With r2SCAN meta-GGA, we obtain for a neutral Nb-on-Co antisite (next to 6 Co, 2 Nb, 2 Ni and 2 Ta) in TaNbCo5Ni (P4/mmm) (32-atom cell) a mean radial displacement of the defect's first coordination shell (positive outward) of 0.080 Å and a maximum host-atom displacement Δr_max of 0.149 Å.

Calculations on a neutral tantalum vacancy in ScTaAl4 (F-43m, #216) (24 atoms per supercell, pure elements as reference) with OFR2 yield a formation energy of 1.6 eV.

With r2SCAN meta-GGA, we obtain for the (110) surface of V2NbTa2C5 (I4/mmm) (8.7 Å film) a nearest-neighbor distance averaged over all atoms of 2.052 Å, a film thickness t from the outermost nuclear positions of 6.821 Å and a minimum interatomic distance of 1.910 Å.

Calculations on Nb5V (C2/m, #12) with GGA-PBEsol yield a Debye temperature (elastic) of 239.4 K.

Calculations on CaFeNiAs2 (I-4m2, #119) with PET-OMat-S (machine-learned potential) (remark: not the ground state) yield an average volume per atom of 17 Å³ per atom.

Calculations on a two-dimensional (2D) nanosheet of MgPSe3 (R-3, #148) (2-layer stack) with PET-OMat-S+D3(BJ) (machine-learned potential) yield an energy of cleavage of 0.3 J/m2.

Calculations on a neutral gallium-on-iron antisite in Mg2FeGa3 (P63/mmc, #194) (cell size N_atoms = 36) with r2SCAN meta-GGA yield a DOS within ~0.4 eV of EF of 0.345 states/eV per atom, an electron spin polarization in an energy window around EF of -31.65 %, a net spin magnetic moment per cell of 9.444 Bohr magnetons and a highest spin magnetic moment among all atomic sites of 2.331 Bohr magnetons.

Calculations on a neutral hafnium-on-germanium antisite in HfGe3Si2N8 (R3m, #160) (28 atoms per supercell, pure elements as reference) with r2SCAN meta-GGA (remark: doubtful) yield a formation energy of -3.0 eV.

Calculations on HfZr2Zn3 (P4/mmm, #123) with r2SCAN+SOC (remark: doubtful: it includes the strain energy of another functional's geometry) yield a formation energy per atom of -0.3 eV per atom.

With r2SCAN meta-GGA, we obtain for the (11-20) surface of AlNbCN (P3m1) (9.7 Å film) a DOS within ~0.2 eV of EF of 0.298 states/eV per atom.

Calculations on a neutral Fe-on-Al antisite in Fe2AlGe (P4/mmm) (32-atom cell, from the pure elements) with PET-OMat-S (machine-learned potential) yield a formation energy of 0.6 eV.

Calculations on a neutral gallium vacancy (6-fold site) in Pd6Ga8Al (R-3, #148) (cell size N_atoms = 30) with r2SCAN meta-GGA yield a mean radial displacement of the defect's first coordination shell (positive outward) of -0.013 Å and a maximum host-atom displacement Δr_max of 0.090 Å.

With MS-B86bl, we obtain for BeGeSb2 (110) (I-42d, #122) (thickness t = 6.2 Å) a work function of 4.7 eV.

With rev-vdW-DF2+U, we obtain for B2 TiRu (Pm-3m) a DOS within ~0.4 eV of EF of 0.309 states/eV per atom.

With evGW0@r2SCAN, we obtain for Se substituting for O (4-fold site) in Bi3InO6 (R-3) (1 in 24) a calculated largest spacing between adjacent energy levels near the Fermi level of 2.964 eV and a calculated electronic gap between occupied and empty levels of 2.964 eV.

Calculations on the (010) surface of MgCu2In2S5 (Cm) (5.9 Å film) with GGA-PBEsol yield a work function of 4.7 eV.

With r2SCAN meta-GGA, we obtain for InGa3N2As2 (010) (Cm, #8) (thickness t = 3.6 Å) an ionization potential of 5.5 eV.

Calculations on zincblende InP (110) (F-43m, #216) (thickness t = 6.2 Å) with HSE12s yield an E_vac − E_CBM of 4.4 eV. Experiment gives the (110) surface of InP (F-43m) an electron affinity of 4.4 eV ((110) face, derived from the photoelectric threshold).

Calculations on a neutral titanium vacancy in Ti2Mo2C3 (R-3m, #166) (cell size N_atoms = 28) with HSE06 hybrid DFT yield a DOS within ~0.4 eV of EF of 0.242 states/eV per atom.

With GGA-PBEsol, we obtain for Ba2CuH6 (I4/mmm, #139) (remark: doubtful: it relaxed to a cell whose proportions differ from the given one's by over 8%) an average volume per atom of 13 Å³ per atom.

Calculations on the (110) surface of CdSnBi2 (I-42d) (9.5 Å film) with r2SCAN meta-GGA yield an E_vac − E_CBM of 4.2 eV.

With optB88-vdW, we obtain for a neutral titanium-on-hafnium antisite in HfTiS2Se2 (C2/m, #12) (cell size N_atoms = 36) a calculated electronic gap between occupied and empty levels of 0.019 eV.

Calculations on geikielite (MgTiO3) (R-3, #148) with HISS yield a calculated bandgap of 6.2 eV. In experiments on MgTiO3 (R-3), the band gap is 3.7 eV (298 K).

Calculations on Se substituting for S (site 3 of 3) in Sc6GeS5 (C2/m) (1 in 20) with HSE06 hybrid DFT yield a DOS within ~0.4 eV of EF of 0.362 states/eV per atom.